Computed values

With MACE-MPA-0 (machine-learned potential), we obtain for zinc-blende GaAs [F-43m] (+3% uniaxial strain along [110]) a volume of 24.0 A^3/atom. In experiments on unstrained GaAs (F-43m), the volume is 22.59 Å³/atom (diffraction).

Calculations on ordered Hg0.5Zn0.5S [P3m1] ((0001)-plane biaxial strain: +1.6%) with PET-OMAD-S+D3(BJ) (machine-learned potential) yield a volume of 21.8 A^3/atom.

Calculations on ordered Hf0.25Zr0.75S2 [P-42m] with PBE yield an average electron effective mass of 0.48 m_e.

Calculations on AlB2 [P6/mmm] (biaxially strained by -4.5% in the (0001) plane, cell otherwise fixed) with PBEsol (remark: without LO-TO splitting) yield a highest-frequency Γ mode without LO–TO splitting of 1174 cm-1. When unstrained AlB2 (hexagonal AlB2-type, P6/mmm) is measured, the highest zone-centre phonon is 980 cm⁻¹ (Raman scattering).

With PBEsol, we obtain for orthorhombic Ca2Ge ((001)-plane biaxial strain: -1.5%) a strain energy of 2.843 meV/atom and a mean in-plane stress (negative in compression) of -1.040 GPa.

Calculations on C15 HfW2 [Fd-3m] with r2SCAN yield a volume of 18.2 A^3/atom. As measured, HfW2 (Fd-3m) has a volume of 18.08 Å³/atom (diffraction).

With PBE, we obtain for omega-Ti ((10-10)-plane biaxial strain: +3%) a volume of 17.8 A^3/atom. When unstrained Ti (P63/mmc) is measured, the volume is 17.66 Å³/atom (diffraction).

Calculations on Y3C2Br [P-3m1] ((0001)-plane biaxial strain: +1.5%) with HSE06@PBE yield a calculated energy gap of 0.92 eV.

With PBE, we obtain for MoNbN2 [P4/mmm] (in the unit cell of HfNbN2) a calculated energy gap of 0.00 eV.

With PBEsol, we obtain for MnSnSe3 [R3] (uniaxially strained by -2% along [0001]) a net magnetic moment μ of 0.68 μ_B/atom.

Calculations on beta-GaN with PBEsol yield a direction-averaged optical dielectric constant of 5.942. In the lab, it shows an electronic permittivity of 5.35 (zinc blende, single crystal, 300 K).

Calculations on NiAl [P213] with PBE yield a DOS near EF (about ±0.2 eV) of 0.304 states/eV per atom.

With LDA, we obtain for MgS [P63mc] ((0001)-plane biaxial strain: -1.2%) a volume of 21.7 A^3/atom. As measured, unstrained MgS (Fm-3m) has a volume of 17.61 Å³/atom (diffraction).

With PBE, we obtain for cubic CdTe (under 4 GPa pressure) an average electron effective mass of 0.07 m_e. In experiments on CdTe (F-43m) at ambient pressure, the electron mass is 0.11 m_e (density-of-states).

Calculations on V3Sb2 [R-3m] ((0001)-plane biaxial strain: +2%) with PBEsol yield a calculated energy gap of 0.00 eV. Experiment gives unstrained V3Sb2 (R-3m) a band gap of 0 eV (a metal, no gap).

With PBEsol, we obtain for cubic perovskite KPbBr3 [Pm-3m] a polycrystalline Poisson's ratio ν (Hill average) of 0.340.

Calculations on Ga2Al2PSb3 [Pm] ((001)-plane biaxial strain: +2.25%) with PBEsol yield a strain energy of 9.293 meV/atom and a mean in-plane stress (negative in compression) of 2.450 GPa.

With HSE06@PBE, we obtain for ordered Sn0.5Si0.5O2 [I41md] a calculated minimum direct band gap of 3.958 eV.

Calculations on a 2D sheet of Hf2TiSnS8 (biaxially strained in plane by +3.2%) with r2SCAN yield an IP of 6.85 eV.

Calculations on NiAs-type ScTe (biaxially strained by +3% in the (0001) plane, cell otherwise fixed) with PET-OMat-S (machine-learned potential) yield a lowest zone-center optical phonon frequency (negative if imaginary) of 104.8 cm-1.

Calculations on Ag5FeSi2O8 [C2] with r2SCAN yield a net magnetic moment μ of 0.31 μ_B/atom.

With LDA (VWN), we obtain for Ta2Co [I4/mcm] a DOS near EF (about ±0.2 eV) of 0.827 states/eV per atom.

Calculations on Nb4VSe8 [P63/mmc] (under 4 GPa pressure) with HSE06 yield a calculated energy gap of 0.00 eV.

With PBEsol, we obtain for ordered Ge0.5Si0.5O2 [Cm] an average electron effective mass of 0.65 m_e.

Calculations on BaCaOSe [P4/mmm] (under 4.5 GPa pressure) with PBE yield an average electron effective mass of 0.37 m_e.

With MACE-MPA-0 (machine-learned potential), we obtain for Yb2Ti2O7 [Fd-3m] a formation enthalpy of -2.97 eV per atom.

Calculations on MnFe6Co [P4/mmm] with PET-OMat-S (machine-learned potential) (remark: without LO-TO splitting) yield a highest-frequency Γ mode without LO–TO splitting of 313 cm-1.

With WC, we obtain for RuFe2Pd [P4/mmm] (remark: not the ground state) a DOS near EF (about ±0.2 eV) of 1.567 states/eV per atom, a spin polarization near the Fermi level of -26.59 % and a largest single-site spin moment (m_max) of 2.776 Bohr magnetons.

With HSE06@PBE, we obtain for Ba2SrHf3O9 [P-3m1] a calculated minimum direct band gap of 5.598 eV.

With HSE03, we obtain for MgCd2Se3 [P21] (uniaxially strained by -0.5% along [010]) a calculated energy gap of 2.01 eV.

With PBE, we obtain for CsIF2 [R-3m] a hole eff. mass (directional harmonic avg.) of 1.886 m_e.

Calculations on GeZrO4 [P21/m] (uniaxially strained by -2% along [010]) with PBE (remark: doubtful) yield an average electron effective mass of 1.23 m_e.